Calculated properties

[DFT-r2SCAN] Ca₂Nb₂O₇ (space group Cmcm, #63): calculated band gap = 2.71 eV [lab value: Ca2Nb2O7 (phase not stated): band gap = 4.3 eV (powder)]
[DFT-r2SCAN] BaSiO3 (space group P21/c): calculated band gap = 5.49 eV
[DFT-HSE06] double perovskite Sr₂GdRuO₆: calculated band gap = 2.40 eV
[DFT-HSE06] pyrochlore Lu₂V₂O₇: calculated band gap = 2.06 eV
[DFT-HSE06] Rb₂SiS₃ (space group C2/m, #12): calculated band gap = 3.91 eV
[DFT-HSE06] NaRhO₂ (space group P6₃/mmc, #194): calculated band gap = 3.07 eV [lab value: NaRhO2 (R-3m): band gap = 1.8 eV (298 K, UV-vis diffuse reflectance)]
[DFT-HSE06] Hf2ZrN4 (space group Cmcm): calculated band gap = 0.75 eV
[DFT-HSE06] Si₂BP (space group P-4m2, #115): calculated band gap = 0.00 eV
[DFT-r2SCAN] MnBe₃ (space group P4/mmm, #123): calculated band gap = 0.00 eV
[r2SCANh] SrAs2O6 (space group P-31m): calculated band gap = 5.49 eV
[DFT-HSE06] K₅Te₃ (space group I4/m, #87): calculated band gap = 0.94 eV
[r2SCAN+rVV10] BaCd₂O₃ (space group Pmmn, #59): calculated band gap = 0.91 eV
[DFT-HSE06] Tl₂Sr(CO₃)₂ (space group R-3m, #166): calculated band gap = 4.90 eV
[DFT-HSE06] RaSbO2Cl (space group Cmcm): calculated band gap = 3.81 eV
[DFT-HSE06] Ba₂CuSeO₆ (space group I4/mmm, #139): calculated band gap = 2.11 eV
[DFT-HSE06] Cu₂HgSiTe₂S₂ (space group C2, #5): calculated band gap = 1.01 eV
[DFT-HSE06] SrB₂S₄ (space group R-3, #148): calculated band gap = 3.93 eV
[r2SCANh] Ca₃FeO₆ (space group R-3, #148): calculated band gap = 0.00 eV
[DFT-HSE06] LiYAsH (space group P4/nmm, #129): calculated band gap = 0.00 eV
[DFT-HSE06] K2ZnSiTe4 (space group C2/c): calculated band gap = 1.77 eV
[DFT-HSE06] OsSbS (space group P21/c): calculated band gap = 1.93 eV [lab value: band gap = 1.2 eV (powder, 300 K, handbook value)]
[QSGW] BaW₂O₆ (space group C2/m, #12): calculated band gap = 3.64 eV
[DFT-HSE06] CsCa(NO₂)₃ (space group R3, #146): calculated band gap = 4.65 eV
[DFT-r2SCAN] Y₆MnBi₂ (space group P-62m, #189): calculated band gap = 0.00 eV